First-principles data

Q: What does r2SCAN give for rhombohedral RbTa(PO4)2 [R-3, no. 148]?
A: The net magnetization is 0.00 μB/atom.

Task: estimate the rev-vdW-DF2 result for tetragonal Tl4TaS4Br [I-4, no. 82].
Answer: formation enthalpy -0.71 eV per atom

Task: estimate the r2SCAN result for MgHf2Ge2 [P4/mbm] (no spin).
Answer: theoretical density 9.39 g/cm³, cohesive energy per atom 4.96 eV per atom and density of states at the Fermi energy 0.334 per eV per atom

Task: estimate the r2SCANh result for monoclinic aluminum niobate [C2/m, no. 12].
Answer: volume per atom 11.7 Å³/atom

Q: What does PBE give for Pt3Ga [Imma]?
A: The computed bandgap energy is 0.00 eV.

Task: estimate the PBE result for tetragonal lithium rhodium silicide (LiRh2Si2) [P4/mbm, no. 127].
Answer: volume per atom 13.6 Å³/atom

Task: estimate the HSE06 result for tetragonal silver tetrachloroaluminate (AgAlCl4) [P-42c, no. 112].
Answer: computed bandgap energy 5.09 eV

Q: What does HSEsol give for orthorhombic CsYSiS4 [P212121, no. 19]?
A: The net magnetization is 0.00 μB/atom.

Task: estimate the r2SCAN+U result for orthorhombic barium lanthanum manganese oxide (Ba2La2Mn4O11) [Cmmm, no. 65].
Answer: net magnetization 0.00 μB/atom

Task: estimate the r2SCAN+rVV10 result for AgBiSnSe3 [C2/m].
Answer: net magnetization 0.00 μB/atom

Q: What does r2SCAN+rVV10 give for monoclinic La2BrCl2 [C2/m, no. 12]?
A: The theoretical density is 4.54 g/cm³, the energy relative to the most stable decomposition products is 49 meV per atom and the cohesive energy per atom is 4.64 eV per atom.

Task: estimate the r2SCAN+U result for monoclinic chromium vanadate (CrVO4) [C2/m, no. 12].
Answer: volume per atom 10.1 Å³/atom
In experiments on CrVO4 (Cmcm), the volume is 11.38 Å³/atom (diffraction).

Q: What does r2SCAN+rVV10 give for monoclinic TlAgB2Se4 [P2/m, no. 10]?
A: The volume per atom is 22.6 Å³/atom.

Q: What does HSE06 give for monoclinic ordered Ba0.5Sr0.5S2 [C2/m, no. 12]?
A: The computed direct band gap is 2.99 eV.

Q: What does HSE06 under pressure (with r2SCAN's cells and pressures) give for rhombohedral lithium azide (LiN3) [R-3m, no. 166]?
A: The HSE06 minimum direct gap deformation potential dE_g^dir/d ln V is 1.95 eV.

Task: estimate the r2SCAN+U result for monoclinic strontium iron oxide (SrFe2O4) [P2/c, no. 13].
Answer: volume per atom 13.2 Å³/atom
As measured, SrFe2O4 (P21/c) has a volume of 14.32 Å³/atom (diffraction).

Task: estimate the r2SCAN+rVV10 result for Nb4SiSb2 [I4/mcm].
Answer: theoretical density 8.03 g/cm³, cohesive energy per atom 5.90 eV per atom and density of states at the Fermi energy 0.593 per eV per atom

Task: estimate the r2SCAN result for tetragonal Ba4AgCu2InO8 [I4/mmm, no. 139].
Answer: largest altermagnetic splitting between spin-up and spin-down bands 0.13 eV, mean altermagnetic spin-splitting energy ⟨ΔE⟩ 0.030 eV and energy by which the lowest altermagnetic ordering is favored over its best non-AM competitor 3.9 meV per magnetic atom

Task: estimate the r2SCAN result for Gd2MgSiO6 [P21/c].
Answer: net magnetization 0.00 μB/atom

Task: estimate the r2SCAN result for KCoP [P4/nmm].
Answer: formation enthalpy -0.50 eV per atom

Task: estimate the HSE06 result for trigonal RbGeIO6 [P312, no. 149].
Answer: computed bandgap energy 4.76 eV

Q: What does r2SCAN give for monoclinic magnesium zinc manganese oxide (Mg2ZnMn3O8) [C2/m, no. 12]?
A: The volume per atom is 10.6 Å³/atom.

Q: What does r2SCAN+U give for FeSbO4 [Cmmm]?
A: The volume per atom is 11.1 Å³/atom.

Q: What does r2SCAN+rVV10 give for spinel cadmium aluminate [Fd-3m, no. 227]?
A: The bulk elastic modulus is 199 GPa.

Task: estimate the r2SCAN result for cubic niobium monoxide (NbO) [Pm-3m, no. 221].
Answer: mean discharge potential against lithium with a lower cut-off of 0.05 V 0.75 V, specific capacity for lithium down to 0.05 V 492 mAh/g and volume expansion on discharge to 0.05 V vs. Li metal 67 %

Q: What does PBE give for hexagonal intermetallic TmAuIn [P-62m, no. 189]?
A: The volume per atom is 22.6 Å³/atom.

Q: What does PBE give for rhombohedral chromium tin fluoride (CrSnF4) [R3, no. 146]?
A: The computed bandgap energy is 0.45 eV.

Task: estimate the r2SCAN result for cubic cesium iron indium fluoride (Cs2FeInF6) [Fm-3m, no. 225].
Answer: net magnetization 0.00 μB/atom

Task: estimate the r2SCAN result for Si5As2P2H8 [C2].
Answer: theoretical density 2.13 g/cm³, energy relative to the most stable decomposition products 26 meV per atom and cohesive energy per atom 3.26 eV per atom

Q: What does HSEsol give for Ba2ThSnO6 [R-3]?
A: The formation enthalpy is -2.95 eV per atom.

Task: estimate the HSE06 result for orthorhombic sodium cobalt sulfide (Na2CoS2) [Ibam, no. 72].
Answer: volume per atom 20.9 Å³/atom

Task: estimate the r2SCAN result for rhombohedral intermetallic Ti2MnFeCo4 [R-3m, no. 166].
Answer: maximum on-site magnetic moment 3.44 μ_B, μ_0M_s 1.27 T, unsigned degree of spin polarisation at EF 74 % and FM stabilisation energy against the most favourable competing order 180 meV per magnetic atom